GGA-PBEsol predicts that MnCoNi₂ (space group Pmmm, No. 47) (under uniaxial strain of -2.4% in the [100] direction) has a maximum distance from Ni to its first-shell neighbors of 2.517 Å and a mean lateral strain ε_lat of 0.564 %.
PBEsol+SOC predicts that hcp Zn has an electronic density of states near the Fermi level (within about 0.2 eV) of 0.184 states/eV per atom and a mean Fermi speed of 14.52 10⁵ m/s.
HSEsol gives TiCrO2Br2 (space group Pmm2) a largest atomic spin magnetic moment of 2.589 Bohr magnetons.
When unstrained HgIn (R-3m) is measured, the volume is 24.25 Å³/atom (diffraction). r2SCAN+SOC gives HgIn (space group R3̄m, No. 166) (biaxial ε_∥ = +2.4%, (0001) plane) an atomic volume of 25.6 Å3/atom.
PBE+D3(BJ) predicts that VWMo2S8 (space group P-6m2) has a density of 5.528 g cm⁻³, a ⟨d_NN⟩ of 2.388 Å, a unit-cell edge length a of 3.149 Å, a length of lattice vector c of 23.90 Å and a V-site bond length averaged over the 6 nearest neighbours of 2.348 Å.
LDA predicts that Hf₂N₂S (space group P3̄m1, No. 164) has a calculated minimum vertical band gap of 1.845 eV.
GGA-PBE gives zinc-blende GaSb (space group F-43m) (-1.5% biaxial strain in the (111) plane) an atomic volume of 29.3 Å3/atom.
GGA-PBE gives cubic SrF2 (space group Fm-3m) a calculated minimum vertical band gap of 6.889 eV.
In the lab, CuO (C2/c) shows a density of 6.569 g/cm³ (298 K). GGA-PBEsol gives CuO (space group P42/mmc) a density of 6.166 g cm⁻³, a ⟨d_NN⟩ of 1.930 Å, a unit-cell edge length a of 2.898 Å, a length of lattice vector c of 5.101 Å and a Cu-site bond length averaged over the 4 nearest neighbours of 1.930 Å.
PET-MAD-S 1.6+D3(BJ) (machine-learned potential) predicts that In₅GaP₂Sb₄ (space group Cm, No. 8) has a G_VRH of 24.00 GPa, an E_VRH of 62.25 GPa, a polycrystalline Poisson's ratio ν (Hill average) of 0.297, an empirically predicted hardness H_V of 3.624 GPa, a longitudinal sound velocity v_l (polycrystalline) of 3.896 km/s and a S-wave velocity of the polycrystalline material of 2.095 km/s.
GFN1-xTB (tight binding) predicts that GeSi₂ (space group Cm, No. 8) (biaxial ε_∥ = +0.75%, (001) plane) has a calculated E_gap of 0.36 eV.
MACE-MPA-0 (machine-learned potential) gives BaAl₂PbO₆ (space group P4/mmm, No. 123) a B_0 of 130 GPa.
GGA-PBEsol predicts that LiRhPtBi (space group F4̄3m, No. 216) (pressure: 6 GPa) (remark: doubtful: the average over energy may be far from the value at the Fermi level itself, and can even change the other way) has an electronic density of states near the Fermi level (within about 0.2 eV) of 0.877 states/eV per atom.
r²SCAN gives FePdSi₄ (space group R3̄m, No. 166) (-2.25% equibiaxial strain in (0001), other strain components zero) a ⟨d_NN⟩ of 2.278 Å, a min. Si–1NN distance of 2.214 Å and a maximum distance from Si to its first-shell neighbors of 2.708 Å.
GGA-PBEsol gives MgAlSe₂I (space group P2/m, No. 10) (strained +3.6% in shear between [001] and [010]) (remark: without LO-TO splitting) a highest optical phonon frequency at Γ of 387 1/cm.
HSE06@PBE predicts that AsPN₂Cl₄ (space group Cm, No. 8) (uniaxial ε_[010] = +4.5%, ε_⊥ = 0) has a calculated minimum vertical band gap of 4.422 eV.
GGA-PBEsol gives Al₂CO (space group P6̄m2, No. 187) (pressure: 6 GPa) a low-frequency dielectric constant of 13.7.
r2SCAN+D3(BJ) predicts that Cu₃Ag₃Sn₂ (space group P4mm, No. 99) (pressure: 10 GPa) has an atomic volume of 15.1 Å3/atom.
GGA-PBEsol predicts that WRu₂Co (space group P4/mmm, No. 123) has an atomic volume of 13.1 Å3/atom.
r2SCAN+D3(BJ) gives WMo3S6Se2 (space group Pm) (+1% uniaxial strain along [010], other dimensions held) a direction-averaged hole mass m_h (harmonic mean) of 0.742 mₑ, a strain energy of 1.159 meV atom⁻¹ and a uniaxial tensile stress (negative in compression) of 2.173 GPa.
MS2 gives NaBaIn₃P₄ (space group P4̄3m, No. 215) a calculated E_gap of 0.18 eV.
rev-vdW-DF2 gives WMo3Se6Te2 (space group P3m1) (+2% uniaxial strain along [1-100]) (remark: doubtful) an electron band mass of 0.74 mₑ.
CHGNet 0.3.0 (machine-learned potential) gives LaFeAl₂O₆ (space group I4̄2m, No. 121) (remark: not the ground state) an atomic volume of 10.3 Å3/atom.
PET-OMat-S (machine-learned potential) predicts that ordered In₀.₅Al₀.₅N (space group R3m, No. 160) (remark: without LO-TO splitting) has a highest optical phonon frequency at Γ of 703 1/cm.